First-principles data

| compound | space group | case | functional | remark | result | experimental value |
|---|---|---|---|---|---|---|
| V2WMoS8 | #156 | neutral molybdenum-on-vanadium antisite defect (site 1 of 2), 36 atoms per supercell, pure elements as reference | HSE06+D3(BJ) | doubtful: it includes the strain energy of another functional's geometry | E_form 0.70 eV | - |
| V7W2Mo2 | #12 | (100) surface plane, 10.8 Å thick film | r2SCAN+SOC | doubtful: it includes the strain energy of another functional's geometry | surface energy γ 3.24 J/m2 | - |
| VRh4Pt4 | I4/mmm | (110) surface, 11.5 Å film | HISS | - | WF 5.18 eV | - |
| BaIn2Ga | #38 | (010) surface plane, 10.1 Å thick film | HSEsol | doubtful | mean density of states in a window of roughly ±0.2 eV centred on EF 0.359 states/eV per atom | - |
| Ca3Ag8Ga | Cm | neutral Ag vacancy (site 2 of 4), 36-atom cell | r2SCAN meta-GGA | - | average outward relaxation of the first-neighbor shell around the defect -0.013 Å; maximum atomic displacement in the host lattice 0.126 Å | - |
| Hf4MnRh3 | P4/mmm | (110) surface, 4.5 Å film | HSE06 hybrid DFT | doubtful: it includes the strain energy of another functional's geometry | surface energy γ 1.51 J/m2 | - |
| RhBi4 | #12 | neutral interstitial nitrogen atom, 30-atom simulation cell | optB86b-vdW | - | mean density of states in a window of roughly ±0.4 eV centred on EF 0.518 states/eV per atom | - |
| KMnCl3 | P4/mbm | - | BLYP | not the ground state | largest local magnetic moment (spin contribution) 4.624 Bohr magnetons | KMnCl3 (orthorhombic, Pnma): ordered moment = 3.78 μB (for Mn, 1.4 K) |
| Al8C3N4 | #166 | indium substituting for aluminum (next to 1 N), on 1 of 24 sublattice sites | MACE-MPA-0 (machine-learned potential) | - | energy of substitution 2.46 eV | - |
| CoAg3Cu2 | #12 | (110) surface plane, 10.3 Å thick film | EAM (force field) | - | surface energy γ 1.40 J/m2 | - |
| ullmannite-type IrSbSe | - | (001) surface plane, 12.4 Å thick film | HSE12 | - | ionization potential 5.45 eV | - |
| Cs2GeAs2 | #72 | selenium substituting for arsenic, on 1 of 12 sublattice sites | HSE06 hybrid DFT | - | theoretical maximum bandgap in the neighbourhood of the Fermi energy 0.747 eV; theoretical gap between the highest occupied and lowest unoccupied levels 0.747 eV; cell spin magnetic moment 1 Bohr magnetons; largest local magnetic moment (spin contribution) 0.186 Bohr magnetons | - |
| Nb2Ru | #164 | (10-10) surface plane, 3.9 Å thick film | MS1 | - | mean density of states in a window of roughly ±0.2 eV centred on EF 1.245 states/eV per atom | - |
| SnPt2S2Se4 | C2/m | neutral Pt-on-Se antisite (next to 3 Pt), 27-atom cell | sX-LDA | - | theoretical maximum bandgap in the neighbourhood of the Fermi energy 0.625 eV; theoretical gap between the highest occupied and lowest unoccupied levels 0.625 eV | - |
| 8H-ZnS | - | - | HSE06 hybrid DFT | - | theoretical maximum bandgap in the neighbourhood of the Fermi energy 3.295 eV; theoretical gap between the highest occupied and lowest unoccupied levels 3.295 eV | band gap = 3.83 eV (8H) |
| Cs2AgAuCl6 | #139 | (100) surface plane, 14.4 Å thick film | HISS+SOC | - | theoretical minimum vertical band gap 2.636 eV | - |
| Ge2Sb4STe7 | Cm | neutral Sb vacancy (site 1 of 4), 42-atom cell | rVV10 | - | theoretical gap between the highest occupied and lowest unoccupied levels 0.000 eV | - |
| FeCoNi3 | #107 | (110) surface plane, 3.5 Å thick film | GGA-PBEsol | - | magnetic moment 1.34 μB per atom | - |
| Bi2Sb2S3Te3 | P2/m | sheet, 2 layers | TASK | - | ionization potential 5.02 eV | - |
| Au5Sn | R32 | Ta substituting for Au (next to 10 Au and 2 Sn), 1 in 20 | r2SCAN+rVV10 | - | mean density of states in a window of roughly ±0.4 eV centred on EF 0.334 states/eV per atom | - |
| Ti3VC2Sb2 | #156 | (11-20) surface plane, 6.4 Å thick film | r2SCAN+SOC | - | mean density of states in a window of roughly ±0.2 eV centred on EF 0.550 states/eV per atom | - |
| Sc6Te2Se | #12 | - | r2SCAN meta-GGA | - | unit-cell parameter a 11.53 Å; lattice constant b 3.864 Å; cell length c 9.261 Å; calculated density 4.868 g/cc; mean nearest-neighbour distance 2.787 Å; conventional-cell β 93.33 deg | - |
| ZrTiF6 | #166 | scandium substituting for zirconium, on 1 of 4 sublattice sites | DFT-LDA | - | mean density of states in a window of roughly ±0.4 eV centred on EF 0.479 states/eV per atom; cell spin magnetic moment 0.000 Bohr magnetons; largest local magnetic moment (spin contribution) 1.289 Bohr magnetons | - |
| WMo4S4Se6 | - | bromine substituting for selenium (site 1 of 6) in a sheet, on 1 of 12 sublattice sites | r2SCAN meta-GGA | doubtful | ionization potential 4.70 eV | - |
| LuFe4Al8 | #139 | - | GGA-PBEsol | - | mean density of states in a window of roughly ±0.4 eV centred on EF 0.579 states/eV per atom; spin polarization P close to the Fermi level -21.74 %; largest local magnetic moment (spin contribution) 1.351 Bohr magnetons | ordered moment = 1.3 μB (for Fe) |
| NbMoCo4 | P-3m1 | (10-10) surface, 12.1 Å film | HSEsol | - | mean density of states in a window of roughly ±0.2 eV centred on EF 0.405 states/eV per atom; spin polarization P close to the Fermi level 7.13 %; largest local magnetic moment (spin contribution) 2.121 Bohr magnetons | - |
| TeS | #19 | phosphorus substituting for tellurium (site 2 of 2), on 1 of 16 sublattice sites | r2SCAN+D3(BJ) | - | unit-cell parameter a 6.542 Å; lattice constant b 7.327 Å; cell length c 10.47 Å; average bond length at the dopant site (2 nearest neighbors) 2.088 Å; change in average atomic volume -3.623 % | - |
| TiWCo8Al2 | #156 | neutral aluminum vacancy defect (next to 3 Al, 12 Co and 1 Ti), 36-atom simulation cell | GGA-PBEsol | - | mean density of states in a window of roughly ±0.4 eV centred on EF 1.271 states/eV per atom; spin polarization P close to the Fermi level -9.06 %; cell spin magnetic moment 8.277 Bohr magnetons; largest local magnetic moment (spin contribution) 0.778 Bohr magnetons | - |
| K2LiRhH6 | #225 | - | r2SCAN meta-GGA | - | polycrystalline Poisson's ratio ν (Hill average) 0.256; polycrystalline longitudinal sound velocity 4.738 km s⁻¹; transverse acoustic velocity vT in polycrystalline form 2.712 km s⁻¹; Debye temperature ΘD from the average sound velocity 393.8 K | - |
| CmPd3 | #221 | - | OFR2 | not the ground state | magnetic moment 1.73 μB per atom | - |
| PdSe6Br2 | #2 | tellurium substituting for bromine, on 1 of 6 sublattice sites | TM | - | cell spin magnetic moment 1 Bohr magnetons; largest local magnetic moment (spin contribution) 0.260 Bohr magnetons | - |
| Rh2CoRu5Ni4 | Cm | - | SevenNet-0 (machine-learned potential) | - | average volume per atom 12.8 Å3/atom | - |